crystal & symmetry & system & method & computed bandgap energy [eV] & lab value \\
\hline
Cd2ZnS2Te(010) slab & Cm, #8 & 8.3 Å film & HISS+SOC & 2.95 & - \\
Ni3In & I4/mmm, #139 & - & BEEF-vdW & 0.00 & Ni3In (P63/mmc): band gap 0 eV (a metal, no gap) \\
Li2BaSiTe4(100) slab & I-42m, #121 & 15.0 Å film & r2SCAN meta-GGA & 1.40 & - \\
MnCo4Al5 & P4/mmm & - & HSE06 hybrid DFT & 0.00 & - \\
KIBr2 & R-3m, #166 & - & N12 & 1.84 & - \\
HfZrZn4 & Immm, #71 & - & HSE06 hybrid DFT & 0.00 & - \\
PtSi & - & (101) film, about 8 Å thick & HSE06 hybrid DFT & 0.00 & - \\
Mo5Se9Te & Cm, #8 & 2D sheet, 1 layer & r2SCAN+D3(BJ) & 1.52 & MoSe1.8Te0.2 (alloy, P63/mmc): optical gap 1.49 eV (1 layer, photoluminescence peak) \\
CdSn3Se4 & P4/mmm, #123 & - & HSE06 hybrid DFT & 0.00 & - \\
Ti3IrO & Cmcm & - & HSE12s & 0.00 & - \\
Cs3RbHg4 & P1, #1 & - & HSE12s+SOC & 0.00 & - \\
Cs2SrPb2Se4(100) slab & C2/m, #12 & 8.3 Å film & HSE03 & 2.02 & - \\
SnZnS2 & Cm, #8 & 2D sheet, 2 layers & rev-vdW-DF2 & 1.61 & - \\
double perovskite MgLa2ZrO6(010) slab & - & 8.6 Å film & WC & 3.63 & - \\
Ti2Co(001) slab & I4/mmm, #139 & 9.5 Å film & HSE06 hybrid DFT & 0.00 & bulk Ti2Co (Fd-3m): band gap 0 eV (a metal, no gap) \\
TaAgS2 & P6_3/mmc, #194 & - & HISS+SOC & 0.00 & - \\
TiTaSi & P4/nmm & - & HSE06 hybrid DFT & 0.00 & - \\
IrAsTe(001) slab & P2_13, #198 & 15.4 Å film & HISS & 1.15 & - \\
YSc2Pd3(110) slab & P4/mmm, #123 & 4.7 Å film & HSE06 hybrid DFT & 0.00 & - \\
MoAl(100) slab & P4/nmm, #129 & 4.8 Å film & HSEsol & 0.00 & - \\
Cs2InBr4Cl & I4mm, #107 & - & HSE06 hybrid DFT & 3.93 & - \\
Mo2IrCo(110) slab & P4/mmm, #123 & 3.8 Å film & HISS & 0.00 & - \\
Au3Ag4(010) slab & Immm, #71 & 8.2 Å film & HSE06 hybrid DFT & 0.00 & - \\
CaLaS2 & P4/mmm & - & HSE06 hybrid DFT & 0.00 & - \\
Mo2GaC & R3m, #160 & - & HSE06 hybrid DFT & 0.00 & Mo2GaC (MAX phase): band gap 0 eV (a metal, no gap) \\
Hf2NiCu3Ga2(11-20) slab & P3m1, #156 & 8.2 Å film & HSEsol & 0.00 & - \\
HfTa4C5 & I4/m, #87 & - & TASK & 0.00 & - \\
AgTaN2 & I-42d, #122 & - & WC & 0.99 & - \\
Ga3As2Sb(110) slab & Cmc2_1, #36 & 12.1 Å film & DFT-LDA & 0.83 & - \\
CoAl3 & P6_3/mmc, #194 & - & PBEsol+DMFT & 0.00 & - \\
SrPdAgAs2(100) slab & P4/nmm, #129 & 8.8 Å film & MS-B86bl & 0.00 & - \\
SrAgAl2Si(100) slab & Imm2, #44 & 6.3 Å film & HSE06 hybrid DFT & 0.00 & - \\